According to PBE, SiGe [Pmma, orthorhombic] (+1.2% (100) biaxial strain) has a calculated E<sub>g</sub>^dir of 0.578 eV.
According to LDA, In<sub>2</sub>Ga<sub>2</sub>AlN<sub>5</sub> [Imm2, orthorhombic] (-1% (001) biaxial strain) has a hole eff. mass (directional harmonic avg.) of 0.280 m_0.
According to r2SCAN, Al5PAs2Sb2 [Cm] (-1.2% uniaxial strain along [001]) has a calculated VBM–CBM gap of 1.3 eV.
At the PET-MAD-S 1.6 (machine-learned potential) level, VZn<sub>2</sub>Al [P4/mmm, tetragonal] (-2% (100) biaxial strain) shows a V/N of 13 Å^3/atom.
At the PBEsol level, LaVO3 [Pm-3m] (remark: not the ground state) shows a lattice parameter a of 3.841 angstrom, a D<sub>calc</sub> of 6.970 g/cm³ and a nearest-neighbor distance averaged over all atoms of 2.080 angstrom. Experiment gives it a = 3.91 Å (diffraction).
According to PBE+D4, β-indium monoselenide (pressurized to 1.5 GPa) (remark: without LO-TO splitting) has a highest phonon wavenumber at q = 0 (without LO–TO splitting) of 235 cm-1. Measurements on InSe (P63/mmc) at ambient pressure find a highest zone-centre phonon of 227 cm⁻¹ (micro-Raman at room temperature).
At the MS2 level, cubic magnesium germanide shows a V/N of 22 Å^3/atom.
At the PBE level, HfZrN [Cmmm, orthorhombic] (-1.2% (100) biaxial strain) shows a density of states within about 0.2 eV of the Fermi energy of 0.453 states/eV per atom, an elastic strain energy of 6.117 meV/atom and an average in-plane stress (tensile positive) of -5.112 GPa.
According to PBEsol, a free-standing 2D crystal of molybdenum disulfide (uniaxial ε = +3% along the shortest lattice translation) has an electron effective mass of 0.42 m_0.
According to PBE, Mn<sub>4</sub>GeP<sub>8</sub> [I4<sub>1</sub>/a, tetragonal] has a formation energy per atom of -0.1 eV/atom.
At the HSE06@PBE level, Li<sub>2</sub>GaAlO<sub>4</sub> [C222<sub>1</sub>, orthorhombic] shows a calculated VBM–CBM gap of 5.5 eV.
At the PBE level, HfMoS5 [Pm] shows a formation energy per atom of -0.6 eV/atom.
At the PET-OMat-S (machine-learned potential) level, epsilon-cobalt monosilicide shows a V/N of 11 Å^3/atom.
At the rev-vdW-DF2 level, WBiBr [P-6m2] shows a density of states within about 0.2 eV of the Fermi energy of 0.852 states/eV per atom.
According to PBE, GaAl<sub>3</sub>P<sub>2</sub>As<sub>2</sub> [Pm, monoclinic] (+2% biaxial (001) strain at constant perpendicular cell length) has a nearest-neighbor distance averaged over all atoms of 2.432 angstrom, a shortest P–X distance (X in the first shell) of 2.403 angstrom and a longest P bond length in the first coordination shell of 2.455 angstrom.
At the PBE+D3(BJ) level, Bi<sub>3</sub>SbTe<sub>6</sub> [R3m, rhombohedral] (-2.4% (0001) biaxial strain) (remark: doubtful: the gap is so narrow that the bands may be inverted) shows a hole eff. mass (directional harmonic avg.) of 0.056 m_0.